* NiClI (No. 160), freestanding sheet, layer count 3: optB88-vdW (remark: doubtful) work function Φ 4.78 eV
* Bi2Sb2S3Te3, sheet: HSE06@PBE (remark: doubtful) ionisation energy 6.35 eV
* rutile (titanium(IV) oxide), (110) surface plane, d_slab = 9.7 Å: PW91 calculated minimum direct band gap 1.445 eV; vs measured: bulk TiO2 (rutile, P42/mnm): smallest direct gap 3.2 eV
* Y2Sc2Si3 (No. 187): LDA DOS within ~0.4 eV of EF 0.572 states/eV per atom
* ordered In0.5Ga0.5O (No. 160), freestanding sheet, layer count 4: PBE+D3(BJ) (remark: doubtful) work function Φ 5.24 eV
* pyrite-type tin(IV) oxide(001), d_slab = 10.2 Å: RPBE calculated minimum direct band gap 0.737 eV; vs measured: bulk SnO2 (P42/mnm): band gap 3.6 eV (300 K, optical)
* In4AlGaSe3S3 (No. 8): PBE+D3 directionally averaged hole effective mass (harmonic mean) 0.412 m_e
* ordered GaP0.5As0.5(11-20) (No. 156), d_slab = 7.8 Å: revPBE (remark: doubtful: it includes the strain energy of another functional's geometry) γ_surf 0.47 J m⁻²